First-principles data

HfNiGa [P-62m], Li substituting for Ga, 1 in 9
functional: r2SCAN
lattice constant a: 6.832 Å
lattice parameter c: 3.372 Å
doped-site bond distance d_avg, averaged over the 4 nearest neighbours: 2.585 Å
relative change in volume per atom: 0.005 %

ceria (cerium dioxide) [Fm-3m]
functional: PBEsol
incompressibility: 193 GPa
experimental value: bulk modulus 220 GPa (powder, high-pressure synchrotron X-ray diffraction)

orthorhombic antiperovskite Sr3SiO, (0 0 1) surface plane, 3.5 Å thin film
functional: HSE12s
computed direct gap Eg,dir: 0.289 eV
experimental value: bulk Sr3SiO (Pnma): band gap 0.84 eV (powder, diffuse reflectance)

tetragonal Fe2Co3Pd3 [P-4m2]
functional: r2SCAN
lattice constant a: 3.742 Å
lattice parameter c: 7.329 Å